Simulation summary

In the lab, CaMg2Sb2 (P-3m1) shows a volume of 28.51 Å³/atom (diffraction). Calculations on CaMg2Sb2 (space group P-3m1, #164) with PET-OMAD-S (machine-learned potential) yield a volume of 27.7 Å³ per atom.
With DFT (r2SCAN), we obtain for Ta3WC2 (space group P3m1) a volume of 13.4 Å³ per atom.
In the lab, MgO (Fm-3m) shows a volume of 9.34 Å³/atom (diffraction). Calculations on wurtzite MgO (space group P63mc) with SevenNet-l3i5 (machine-learned potential) yield a volume of 12.2 Å³ per atom.
Experiment gives SiO2 (P3121) at ambient pressure a volume of 12.62 Å³/atom (diffraction). With DFT (PBEsol), we obtain for beta-cristobalite SiO2 (space group I-42d) (at 2 GPa) a volume of 14.0 Å³ per atom.
Experiment gives ZrC (Fm-3m) a volume of 12.98 Å³/atom (298 K, diffraction). Calculations on rock-salt ZrC (space group Fm-3m, #225) with DFT (r2SCAN) yield a volume of 13.1 Å³ per atom.
When Nb (Im-3m) at ambient pressure is measured, the volume is 18.56 Å³/atom (diffraction). Calculations on Nb (space group Im-3m, #229) (at a pressure of 6 GPa) with PET-OMAD-S (machine-learned potential) yield a volume of 16.9 Å³ per atom.
With PET-OMAD-S (machine-learned potential), we obtain for Ca2Pb (space group Fm-3m, #225) a volume of 35.5 Å³ per atom.
With PET-OMAD-S (machine-learned potential), we obtain for CsCl-type RhAl (under uniaxial strain of -1% in the [111] direction) a volume of 13.0 Å³ per atom.
Calculations on zinc-blende AlP (space group F-43m) with GFN1-xTB (tight binding) yield a volume of 21.5 Å³ per atom.
In the lab, AuCu (P4/mmm) shows a volume of 14.39 Å³/atom (diffraction). Calculations on L10 AuCu (space group P4/mmm) with DFT (r2SCAN) yield a volume of 14.6 Å³ per atom.
Experimentally, NiAl (Pm-3m) at ambient pressure has a volume of 11.96 Å³/atom (diffraction). Calculations on B2 NiAl (space group Pm-3m, #221) (at a pressure of 7.5 GPa) with DFT (PBE) yield a volume of 11.6 Å³ per atom.
Calculations on BaAgSF (space group P4/nmm, #129) with DFT (LDA) yield a volume of 19.5 Å³ per atom.
As measured, CdS (F-43m) at ambient pressure has a volume of 24.81 Å³/atom (diffraction). Calculations on zinc-blende CdS (at a pressure of 4 GPa) with DFT (PBEsol) yield a volume of 23.4 Å³ per atom.
Experimentally, FeSe2 (Pnnm) has a volume of 16.51 Å³/atom (148 K, diffraction). Calculations on marcasite-type FeSe2 (space group Pnnm) with PET-MAD-S 1.6 (machine-learned potential) yield a volume of 16.5 Å³ per atom.
Experimentally, unstrained ZnTe (F-43m) has a volume of 28.08 Å³/atom (diffraction). Calculations on ZnTe (space group F-43m, #216) (biaxially strained by +1% in the (111) plane) with DFT (PBEsol) yield a volume of 28.3 Å³ per atom.
Experimentally, CaMg2As2 (P-3m1) has a volume of 23.26 Å³/atom (diffraction). With DFT (PBEsol), we obtain for CaMg2As2 (space group P-3m1) a volume of 22.9 Å³ per atom.
With PET-OMat-S (machine-learned potential), we obtain for InAlP2 (space group P-4m2) a volume of 23.4 Å³ per atom.
When Ag2F (P-3m1) is measured, the volume is 14.56 Å³/atom (diffraction). With DFT (r2SCAN), we obtain for silver subfluoride (Ag2F) (space group P-3m1, #164) a volume of 14.8 Å³ per atom.
Calculations on antifluorite Mg2Ge with PET-OMAD-S (machine-learned potential) yield a volume of 21.4 Å³ per atom.
With DFT (PBEsol), we obtain for AlBN2 (space group P3m1, #156) (biaxially strained by +1.2% in the (10-10) plane) a volume of 8.4 Å³ per atom.
Experiment gives GaAs (F-43m) a volume of 22.59 Å³/atom (diffraction). With TPSS, we obtain for zinc-blende GaAs (space group F-43m, #216) a volume of 23.2 Å³ per atom.
Experimentally, unstrained BP (F-43m) has a volume of 11.68 Å³/atom (diffraction). Calculations on zinc-blende BP (space group F-43m) (-1.2% uniaxial strain along [111]) with GFN1-xTB (tight binding) yield a volume of 11.9 Å³ per atom.
With DFT (PBEsol), we obtain for GaScIn2N4 (space group I-4m2, #119) a volume of 11.5 Å³ per atom.
With PBEsol+D3(BJ), we obtain for Ga3AlP4 (space group I-42m, #121) a volume of 20.0 Å³ per atom.
With PET-OMAD-S (machine-learned potential), we obtain for LaAlSi (space group P-6m2, #187) a volume of 22.3 Å³ per atom.
With DFT (PBEsol), we obtain for AlGa2 (space group Fm-3m, #225) a volume of 19.3 Å³ per atom.
Experimentally, unstrained AuIn2 (Fm-3m) has a volume of 22.91 Å³/atom (diffraction). Calculations on AuIn2 (space group Fm-3m, #225) (under uniaxial strain of +0.5% in the [001] direction) with PBE+D3(BJ) yield a volume of 23.9 Å³ per atom.
Experimentally, KTaO3 (Pm-3m) has a volume of 12.69 Å³/atom (298 K, diffraction). With DFT (PBEsol), we obtain for cubic KTaO3 a volume of 12.7 Å³ per atom.
With PET-OMat-S (machine-learned potential), we obtain for CaPd2P2 (space group I4/mmm, #139) a volume of 17.0 Å³ per atom.
Experimentally, unstrained In (I4/mmm) has a volume of 26.14 Å³/atom (diffraction). With PET-OMAD-S (machine-learned potential), we obtain for body-centered tetragonal In (biaxially strained by +1.5% in the (001) plane) a volume of 25.6 Å³ per atom.
With WC, we obtain for SrGe4 (space group I4/mmm, #139) a volume of 22.8 Å³ per atom.
As measured, Cs2AgSbCl6 (Fm-3m) has a volume of 30.32 Å³/atom (213 K, diffraction). Calculations on Cs2AgSbCl6 double perovskite (space group Fm-3m, #225) with DFT (PBEsol) yield a volume of 29.5 Å³ per atom.